## Ca3Pd2Zn3 (Cmcm, no. 63)
DFT (r2SCAN) results
modulus of rigidity (G): 20 GPa
tensile modulus: 53 GPa

## double perovskite Ba2MgMoO6
r²SCAN+U results
net spin moment: 0.0 Bohr magnetons per atom

## Cs4Cu3F10 (C2/m), (20-1) surface
r²SCAN+U+rVV10 results
surface energy: 0.3 J/m²

## Ti7MoN8 (Fm-3m, no. 225)
DFT-PBEsol results
formation energy per atom: -1.7 eV atom⁻¹

## C18F16 (P-1)
r²SCAN+rVV10 results
incompressibility: 15 GPa

## Ni2MnTe3 (Pmmn)
r²SCAN+rVV10 results
formation energy per atom: -0.2 eV atom⁻¹

## Hf2TiN3 (I4/mmm, no. 139), S(i)
DFT (r2SCAN) results
ΔV on adding one S atom: 21.2 Å3
net cell magnetic moment change ΔM for one added S atom: 0.00 Bohr magnetons

## SrPd2Pt3 (P6/mmm, no. 191)
DFT-PBEsol results
cell volume per atom: 18 A^3/atom

## SrZnB2O5 (P-1, no. 2)
DFT (r2SCAN) results
density ρ: 4.02 g/cm3
energy relative to competing phases: 72 meV atom⁻¹
atomisation energy per atom: 5.85 eV atom⁻¹

## LaCuSi (P63/mmc, no. 194)
DFT (r2SCAN) results
net spin moment: 0.0 Bohr magnetons per atom

## SrCu4Si (Cmmm, no. 65)
DFT (r2SCAN) results
modulus of rigidity (G): 44 GPa
tensile modulus: 116 GPa

## FeSi-type ruthenium monosilicide
hybrid DFT (HSE06) results
bulk modulus calculated with the HSE06 hybrid functional: 242 GPa
G_HSE06: 129 GPa
HSE06 Young's modulus: 329 GPa

## ScHf3Zr2 (P-62m, no. 189), (20-21) slab
DFT (r2SCAN) results
vacuum work function: 3.4 eV

## In6WO12 (R-3, no. 148), compare: mixture
DFT (LDA) results
volume in the local-density approximation: 11.96 A^3/atom
formation energy in the local density approximation: -1.996 eV atom⁻¹
observed: volume 12.19 Å³/atom (diffraction)

## LaPt (Cmcm, no. 63)
r²SCAN+rVV10 results
formation energy per atom: -1.2 eV atom⁻¹
observed: formation enthalpy -199 kJ/mol (298 K, high temperature calorimetry)

## Zn2InGaO5 (P63/mmc, no. 194)
r²SCAN+rVV10 results
modulus of rigidity (G): 56 GPa
tensile modulus: 151 GPa

## CuCdInSe3 (I-42d), elements: metals
r²SCAN+rVV10 results
formation energy of the most stable exchange antisite pair: 0.19 eV

## HfRhGa (P-62m, no. 189)
DFT (r2SCAN) results
formation energy per atom: -0.9 eV atom⁻¹

## Bi2SeS2 (Pnma, no. 62)
hybrid DFT (HSE06) results
calculated Eg^dir: 1.90 eV
calculated electronic band gap Eg with SOC included: 1.23 eV

## Sr8Mn15AgSb16 (Cm, no. 8)
r²SCAN+rVV10 results
modulus of rigidity (G): 24 GPa
tensile modulus: 62 GPa

## As4S5 (P21/m), (012) surface
r²SCAN+rVV10 results
surface energy: 0.2 J/m²

## NaMgBO3 (C2/c, no. 15)
DFT (r2SCAN) results
calculated electronic band gap: 4.7 eV

## LaZn3Ge (I4mm)
DFT (r2SCAN) results
density ρ: 7.03 g/cm3
atomisation energy per atom: 2.98 eV atom⁻¹
density of states at the Fermi energy: 0.257 per eV per atom

## CaZrN2 (R-3m, no. 166)
r²SCAN+rVV10 results
incompressibility: 179 GPa